Calculated properties

formula  symmetry  case  functional  theoretical band gap [eV]  expt.
xenotime-type lutetium orthophosphate  -  -  HSE06  8.03  optical gap = 8.6 eV (host exciton creation energy)
2H-aluminium phosphide  -  +1% biaxial strain parallel to (0001)  DSH  2.78  unstrained AlP (F-43m): band gap = 2.45 eV (300 K, indirect)
Ag2BaGeSSe3  P1, no. 1  uniaxial strain ∥ [100]: +1%  HSE06  1.22  -
ordered Hg0.25Mg0.25Zn0.5Se0.25Te0.75  Pm, no. 6  -  DD-r2SCANH+SOC  1.14  -
cadmium carbodiimide  R-3m, no. 166  uniaxial strain ∥ [1-100]: -0.75%  HSE06@PBE  3.53  -
AuSr2N  R-3m, no. 166  -  r2SCAN0  2.11  -
GaCuBr4  I-4, no. 82  -  HSE06  3.41  -
BiAgFr2Br6  Fm-3m, no. 225  -  r2SCAN+D3(BJ)-ATM  1.65  -
ordered AlP0.5Sb0.5  Pmc2_1, no. 26  -  GLLB-SC  1.69  -
Ca2NiPd  Immm  -  r2SCAN-L  0.00  -
Al2Zn2Sr  P4/mmm, no. 123  -  WC  0.00  -
ZrTiC2  P-3m1  -  HSE06  0.00  -
Zn5Hg2S4Se3  R3m, no. 160  -  PBEsol  0.00  -
VTaZnO6  P1, no. 1  +1% biaxial strain parallel to (001)  HSE06  4.11  -
SnCaRb2O4  P2/m, no. 10  -  HSE06  3.57  -
AlKS3  Cmc2_1, no. 36  constrained to the KTlS3 lattice  HSE06  1.36  -
Ti3WN4  Pmm2, no. 25  -  HSE06  0.00  -
ZnS  P3m1  +2% biaxial strain in the (10-10) plane, other dimensions held  r2SCAN  2.47  unstrained ZnS (phase not stated): band gap = 3.68 eV (bulk, approximate value)
Lu2OSeF2  R-3m, no. 166  +1% biaxial strain parallel to (11-20)  HSE12+SOC  3.86  -
CrCo2S4  P-42m, no. 111  -  PBEsol+DMFT  0.00  -
Cd4Mg3S5Se2  R3m, no. 160  -  HSE06  2.58  -
YPr2K3S6  C2/m, no. 12  -  HSE06  2.67  -
CdZnSi2SbP3  P1  at 6 GPa  RS-DDH  1.39  -
HfAg2LiNaS4  P-42m, no. 111  +1% biaxial strain parallel to (001)  HSE06  2.79  -